Calculated properties

triclinic Cd$_{3}$FeHg$_{8}$Te$_{12}$ (No. 1), (111) slab | r2SCAN+rVV10 (remark: may be polar) | γ$_{surf}$: 0.37 J/m^2
tetragonal AsCsMn (No. 129) | r2SCAN+rVV10 | modulus of rigidity (G): 19 GPa | elastic modulus: 46 GPa
orthorhombic Mo$_{8}$O$_{48}$PrSc$_{15}$ (No. 42) | r2SCANh (remark: 4f levels left out) | calculated E$_{g}$: 2.92 eV
orthorhombic Cd$_{2}$CuGaSe$_{4}$ (No. 31) | HSE06 hybrid DFT | calculated direct band gap: 1.34 eV
monoclinic La$_{2}$O$_{7}$Sn$_{2}$ (No. 14) | r2SCAN+rVV10 | B$_{0}$: 48 GPa [experiment: La2O7Sn2 (Fd-3m): bulk modulus = 188.9 GPa (powder, ultrasonic resonance)]
tetragonal Al$_{2}$SiTe (No. 122) | r2SCAN+rVV10 | static dielectric constant for point-charge screening: 11.9
spinel ZnIn2O4 (Fd-3m), neutral O vacancy | r2SCAN meta-GGA | change in total cell magnetization due to one vacancy: 0.00 μB
V6C5 (P3112), dilute S solute | r2SCAN meta-GGA | solution energy of S on the C site: 0.46 eV | solution energy of S on the C site at saturation: 2.81 eV | S_C defect relaxation volume ΔV$_{rel}$: 9.4 Å^3
tetragonal Ag$_{2}$GeTe$_{4}$Zn (No. 82) | r2SCAN meta-GGA | ε$_{elec}$ from r2SCAN: 11.82
rocksalt OY | r2SCAN meta-GGA | E$_{f}$: -2.99 eV per atom
MgZn4O5 (I-4m2), (118) surface | r2SCAN+rVV10 | γ$_{surf}$: 1.62 J/m^2
orthorhombic AsCdPSi (No. 24) | r2SCAN+rVV10 | calculated direct band gap: 1.43 eV
monoclinic LiMoO$_{4}$Rb (No. 9), (11$\bar{1}$) slab | r2SCAN+rVV10 (remark: may be polar) | γ$_{surf}$: 0.60 J/m^2
Ta2Te (P4/nmm), (001) surface | DFT-LDA | γ$_{surf}$: 0.17 J/m^2
monoclinic N$_{20}$Nb$_{15}$Sr (No. 8) | r2SCAN meta-GGA | modulus of rigidity (G): 120 GPa | elastic modulus: 302 GPa
rhombohedral Al$_{2}$MgSe$_{4}$ (No. 166), magnesium vacancy | the study of a defect in DD-RSH-CAM (in r2SCAN+rVV10's lattice) | donor ionisation energy E$_{C}$ − E$_{D}$ calculated with DD-RSH-CAM: 1.81 eV | defect acceptor level above the VBM (DD-RSH-CAM): 0.93 eV | DD-RSH-CAM energy separation between the deepest defect level and the nearer of the VBM and CBM: 1.33 eV